{"formula": "Ni3Cu", "sg": "Pmmn", "xc": "r²SCAN", "formation energy [eV/atom]": 0.07}
{"formula": "TiGaCl6", "sg": "R-3, No. 148", "xc": "GGA-PBEsol", "density of states within about 0.2 eV of the Fermi level [states/eV per atom]": 0.320, "shear modulus (Hill average) [GPa]": 25.21, "Young's modulus (Hill average) [GPa]": 59.02, "elastic constant C11 [GPa]": 54.57, "elastic constant C12 [GPa]": 5.30, "elastic constant C13 [GPa]": 20.90}
{"formula": "MnFeSe2", "sg": "P-4m2, No. 115", "case": "+1.5% uniaxial strain along [001]", "xc": "HSE06+D3(BJ)", "calculated band gap [eV]": 0.00}
{"formula": "Ba2UCrO6", "sg": "Fm-3m, No. 225", "xc": "GGA-PBEsol", "density [g/cm³]": 7.844, "mean distance to the nearest neighbour [Å]": 2.184, "lattice constant a [Å]": 8.240, "mean distance from the Cr site to its 4 nearest neighbours [Å]": 1.982, "experiment": "a = 8.297 Å (experimental value quoted from Galasso)"}
{"formula": "AgSbS2", "sg": "Pnma, No. 62", "case": "-0.5% biaxial strain in the (010) plane", "xc": "PET-OMat-S+D3(BJ) (machine-learned potential)", "energy relative to the unstrained cell [meV/atom]": 0.289, "mean in-plane stress, positive in tension [GPa]": -0.396}
{"formula": "InB3NP3", "sg": "Pm, No. 6", "case": "at 3 GPa", "xc": "GFN1-xTB (tight binding)", "density of states within about 0.2 eV of the Fermi level [states/eV per atom]": 0.160}
{"formula": "Ir2PtAl3", "sg": "P4/mmm, No. 123", "case": "on the lattice of Co2PtAl3", "xc": "r²SCAN", "density of states within about 0.2 eV of the Fermi level [states/eV per atom]": 0.183, "shear modulus (Hill average) [GPa]": 149.6, "Young's modulus (Hill average) [GPa]": 397.2, "elastic constant C11 [GPa]": 647.1, "elastic constant C12 [GPa]": 215.3, "elastic constant C13 [GPa]": 330.3}
{"formula": "Be5Fe", "sg": "F-43m, No. 216", "xc": "GGA-PBEsol", "lattice constant a [Å]": 5.790, "density [g/cm³]": 3.452, "mean distance to the nearest neighbour [Å]": 2.155, "shortest distance from Be to its first shell of neighbours [Å]": 2.032, "longest distance from Be to its first shell of neighbours [Å]": 2.507, "experiment": "a = 5.884 Å (UNi5 type); Be5Fe (phase not stated): density = 3.289 g/cm³ (X-ray density)"}
{"formula": "LaPtAu2", "sg": "C2/c, No. 15", "case": "+2.4% uniaxial strain along [100]", "xc": "MACE-MPA-0 (machine-learned potential)", "energy relative to the unstrained cell [meV/atom]": 2.419, "uniaxial stress, positive in tension [GPa]": 1.422}
{"formula": "Fe2AsCl", "sg": "R3m, No. 160", "xc": "MACE-MPA-0 (machine-learned potential)", "elastic constant C44 [GPa]": 26.39, "Poisson's ratio (Hill average)": 0.296, "longitudinal speed of sound in a polycrystal [km/s]": 4.143, "transverse speed of sound in a polycrystal [km/s]": 2.230, "elastic Debye temperature [K]": 287.3}
{"formula": "Mn2Co4AlGe", "sg": "P4/mmm, No. 123", "xc": "PET-OMat-S (machine-learned potential)", "lowest optical phonon at the zone centre (negative if imaginary) [cm⁻¹]": 145.9}
{"formula": "TaNb2Mo4", "sg": "R3m, No. 160", "xc": "r²SCAN", "density of states within about 0.2 eV of the Fermi level [states/eV per atom]": 0.928}
{"formula": "Ga2AlP3", "sg": "Cm, No. 8", "xc": "PBEsol+D3", "remark": "doubtful", "mean electron effective mass [m_e]": 0.33}
{"formula": "B6AlPSb6", "sg": "Imm2, No. 44", "xc": "HSE", "remark": "doubtful: it includes the strain energy of another functional's geometry", "formation energy [eV/atom]": 0.20}
{"formula": "HgMgSe2", "sg": "Pmmn, No. 59", "xc": "rev-vdW-DF2", "volume [Å³/atom]": 27.2}
{"formula": "SnC6Si", "sg": "Amm2, No. 38", "case": "+1% uniaxial strain along [010]", "xc": "mBEEF", "refractive index at 193 nm": 1.032, "extinction coefficient at 193 nm": 0.918}
{"formula": "Cs2WBr6", "sg": "Fm-3m, No. 225", "xc": "GGA-PBEsol", "volume [Å³/atom]": 32.6, "experiment": "volume = 34.34 Å³/atom (diffraction)"}
{"formula": "MnS2", "sg": "R-3m, No. 166", "case": "on the lattice of TiS2", "xc": "r²SCAN", "net magnetic moment [μB/atom]": 1.00}
{"formula": "Al7As5Sb2", "sg": "R3m, No. 160", "xc": "HSE", "calculated smallest direct gap [eV]": 1.352}
{"formula": "Hf2TiSiO8", "sg": "P2/m, No. 10", "xc": "GGA-PBEsol", "volume [Å³/atom]": 10.9}
{"formula": "ZnGaF5", "sg": "Immm, No. 71", "case": "-1.5% uniaxial strain along [100]", "xc": "GGA-PBEsol", "volume [Å³/atom]": 12.7}
{"formula": "CrIr3", "sg": "Pm-3m, No. 221", "xc": "HSE", "remark": "doubtful", "density of states within about 0.2 eV of the Fermi level [states/eV per atom]": 0.502, "spin polarisation near the Fermi level [%]": 38.28, "largest spin moment on one atom [μB]": 2.990}
{"formula": "Rh2CoNiAl4", "sg": "R-3m", "xc": "GGA-PBEsol", "remark": "doubtful: the cell is unstable against strain in DFT", "elastic constant C11 [GPa]": 305.7, "elastic constant C12 [GPa]": 163.3, "elastic constant C13 [GPa]": 114.7, "elastic constant C33 [GPa]": 355.2, "elastic constant C44 [GPa]": 23.54}
{"formula": "W3Se2Te4", "sg": "P3m1, No. 156", "case": "+0.8% uniaxial strain along [1-100]", "xc": "rev-vdW-DF2", "mean electron effective mass [m_e]": 0.45}